| formula | symmetry | system | theory | remark | result | expt. |
|---|---|---|---|---|---|---|
| MgCd$_2$HgTe$_4$ | Cm, #8 | - | PBE+D3(BJ) | doubtful: it includes the strain energy of another functional's geometry | formation enthalpy -0.4 eV/atom | - |
| Cd$_2$ZnSSe$_2$ | I$\bar{4}$m2, #119 | - | r2SCAN | - | min. optical phonon freq. at Γ (imag. as negative) 48.41 cm⁻¹ | - |
| AgCuCl$_2$ | P3m1, #156 | - | RPBE | - | min. optical phonon freq. at Γ (imag. as negative) 18.98 cm⁻¹ | - |
| Ru$_2$RhNi | Pmmm, #47 | - | WC | - | V/N 13 Å3/atom | - |
| ScBi$_2$AlO$_6$ | R3, #146 | +3% biaxial strain in the (0001) plane | SevenNet-l3i5 (machine-learned potential) | - | V/N 13 Å3/atom | - |
| LaLuSc$_2$O$_6$ | P$\bar{3}$m1, #164 | - | SevenNet-0 (machine-learned potential) | without LO-TO splitting | highest optical phonon frequency at Γ 717 cm⁻¹ | - |
| AuAl | Pm-3m | - | PBE | - | V/N 17 Å3/atom | - |
| LiBiSe2 | P4mm | - | HSE06@PBE | - | calculated E$_{gap}$ 0.5 eV | - |
| Zn3S2Se | P3m1 | at 3 GPa | SevenNet-0 (machine-learned potential) | - | min. optical phonon freq. at Γ (imag. as negative) 57.32 cm⁻¹ | - |
| MgCd$_2$Se$_3$ | I$\bar{4}$m2, #119 | - | PBE | - | min. optical phonon freq. at Γ (imag. as negative) 41.13 cm⁻¹ | - |
| wurtzite ZnTe | P6$_3$mc, #186 | - | PET-OMAD-S (machine-learned potential) | - | V/N 28 Å3/atom | volume 27.59 Å³/atom (diffraction) |
| Zn$_2$SSe | R3m, #160 | - | LAK | - | calculated E$_{gap}$ 2.6 eV | - |
| La$_2$BiInO$_6$ | P$\bar{6}$m2, #187 | - | TPSS | - | hole eff. mass (directional harmonic avg.) 1.122 mₑ | - |
| CsKF$_2$ | P4/mmm, #123 | - | PET-MAD-S 1.6 (machine-learned potential) | - | V/N 24 Å3/atom | - |
| HfTiS$_4$ | I4$_1$/amd, #141 | - | PBE | - | min. optical phonon freq. at Γ (imag. as negative) -38.14 cm⁻¹ | - |
| SnGeO$_3$ | Cm, #8 | - | PBE | doubtful: the gap is so narrow that the bands may be crossed or inverted | calculated smallest direct gap 0.307 eV | - |